Within HSE, ordered Sn0.375Ge0.625 (space group Amm2) is found to have a density of states within about 0.2 eV of the Fermi level of 0.027 states/eV per atom. L12 CrPt3 was studied in r²SCAN, where its volume equals 14.8 Å³ per atom. When CrPt3 (Pm-3m) is measured, the volume is 14.52 Å³/atom (diffraction). hcp Ni (sheared by +4.5% between the [1-100] and [11-20] axes) was studied in GGA-PBEsol (remark: without LO-TO splitting), where its top optical phonon equals 306 cm⁻¹. Within PET-OMAD-S (machine-learned potential), InAl2P3 (space group P3m1) (at p = 3 GPa) is found to have a volume of 21.2 Å³ per atom. Within PBE0, ordered Hg0.25Mg0.75S0.5Se0.5 (space group Pmm2) is found to have a computed band gap of 2.94 eV. Within WC, ordered Cd0.25Zn0.75S (space group P-4m2) is found to have an energy of formation of -0.77 eV per atom. Within GGA-PBEsol, AgSbF6 (space group R-3) (at 6 GPa) is found to have a computed band gap of 1.36 eV. TiTaN2 (space group Pmmn) was studied in PET-OMat-S (machine-learned potential), where its bulk modulus equals 292 GPa. Within PET-MAD-S 1.6 (machine-learned potential), ordered Sn0.5Ge0.5Te1.75Se0.25 (space group P1) is found to have a shear modulus (Hill average) of 8.96 GPa, a Young's modulus (Hill average) of 23.33 GPa, a highest zone-centre vibration of the computed cell of 267.2 cm⁻¹, an energy of mixing from SnGeSe4 and SnGeTe4 in the P-42c structure of 2.365 meV/atom, a Poisson's ratio (Hill average) of 0.301 and a longitudinal speed of sound in a polycrystal of 2.451 km/s. Within r²SCAN, Ca4BaTe5 (space group I4/mmm) is found to have a static permittivity of 13.3. Within GGA-PBEsol, BeCd2O3 (space group Imm2) is found to have a volume of 12.2 Å³ per atom. Within r²SCAN, Cr5Pb (space group Cmmm) (remark: doubtful: it relaxed to a cell whose proportions differ from the given one's by over 8%) is found to have a longitudinal speed of sound in a polycrystal of 4.212 km/s, a transverse speed of sound in a polycrystal of 2.477 km/s and an elastic Debye temperature of 322.3 K. Within r²SCAN, BaGa3Al4 (space group P4/mmm) is found to have a volume of 21.0 Å³ per atom. Ca3LaFe4C4 (space group I4mm) (-1.5% (100) biaxial strain, out-of-plane dimension fixed) was studied in HISS, where its computed band gap equals 0.00 eV. CuGeF6 (space group P-1) (-1.5% (001) biaxial strain, out-of-plane dimension fixed) was studied in r²SCAN+rVV10, where its largest spin moment on one atom equals 0.822 μB. Within PET-MAD-S 1.6 (machine-learned potential), Rb2HfF6 (space group Fm-3m) is found to have a volume of 18.5 Å³ per atom. In experiments on Rb2HfF6 (P-3m1), the volume is 17.43 Å³/atom (diffraction). Within SevenNet-0 (machine-learned potential), ReRh2 (space group Cmcm) (+2% biaxial strain in the (010) plane, other dimensions held) (remark: without LO-TO splitting) is found to have a top optical phonon of 173 cm⁻¹. Sc2NbZn (space group P4/mmm) was studied in HSE, where its density of states within about 0.2 eV of the Fermi level equals 0.586 states/eV per atom and its mean Fermi velocity equals 3.950 10⁵ m/s. Within r²SCAN, VMo2CrO6 (space group R3) (at p = 2 GPa) is found to have a lattice constant a of 4.629 Å, a lattice constant c of 15.69 Å, a density of 6.686 g/cm³, a mean distance to the nearest neighbour of 1.976 Å, a shortest distance from Cr to its first shell of neighbours of 1.964 Å and a longest distance from Cr to its first shell of neighbours of 2.040 Å. Within GGA-PBEsol, Be2PbZnTe4 (space group P3m1) (same cell size and shape as Be2HgZnTe4) is found to have a lowest optical phonon at the zone centre (negative if imaginary) of -27.47 cm⁻¹. Within HSE, Ti2NiAl3 (space group R-3m) is found to have a lowest optical phonon at the zone centre (negative if imaginary) of 119.0 cm⁻¹. spinel MgTi2O4 (-1% uniaxial strain parallel to [001]) was studied in DFT-LDA, where its density of states within about 0.4 eV of the Fermi level equals 0.579 states/eV per atom. Within DFT-LDA, NbRh2Hg (space group I4/mmm) (+2% (001) biaxial strain) is found to have a volume of 15.6 Å³ per atom. BaLaGa2O6 (space group Fm-3m) was studied in GGA-PBEsol, where its volume equals 12.1 Å³ per atom. BaIr2Cu (space group Cm) was studied in r²SCAN, where its volume equals 22.7 Å³ per atom. Within TM, ordered Mg0.25Hg0.75S (space group P-43m) is found to have a computed smallest direct gap of 0.582 eV. Within GGA-PBEsol, ordered ZnSe0.5Te0.5 (space group P3m1) is found to have an energy of formation of -0.50 eV per atom. Within HSEsol, ordered Sn0.5Si0.5Pb3 (space group P3m1) is found to have a computed band gap of 0.00 eV. Within r²SCAN, zinc-blende CdTe (at p = 1 GPa) is found to have a volume of 34.5 Å³ per atom. In the lab, CdTe (F-43m) at ambient pressure shows a volume of 34.01 Å³/atom (diffraction). Within GGA-PBEsol, Cu5AuIn2 (space group I4/mmm) is found to have a density of states within about 0.2 eV of the Fermi level of 0.281 states/eV per atom. Ag6Si (space group C2/m) was studied in r²SCAN (remark: without LO-TO splitting), where its top optical phonon equals 263 cm⁻¹. Zr4Ge2CN (space group P-3m1) was studied in r²SCAN+SOC, where its volume equals 16.2 Å³ per atom.